DFT results

LiI (P63mc) by PBEsol => volume 32 Å³/atom; vs measured: LiI (Fm-3m): volume 27.00 Å³/atom (diffraction)
N8Nb7Ti (#65) by PBEsol => volume 10 Å³/atom
AgBr4Cu3 (#215), +1% biaxial strain in the (001) plane by CHGNet 0.3.0+D3(BJ) (machine-learned potential) => volume 24 Å³/atom
copper(II) sulfide (CuS) (#186) by LDA => volume 17 Å³/atom; vs measured: CuS (P63/mmc): volume 16.97 Å³/atom (diffraction)
PdSb2 (Pa-3) by CHGNet 0.3.0 (machine-learned potential) => volume 24 Å³/atom; vs measured: volume 22.51 Å³/atom (diffraction)
F4MnNi (#65) by PBEsol => volume 12 Å³/atom
Mg4Te3Se (P-43m) by PBEsol => volume 31 Å³/atom
Zr3Ge3N8 (R3) by MACE-MPA-0 (machine-learned potential) => volume 13 Å³/atom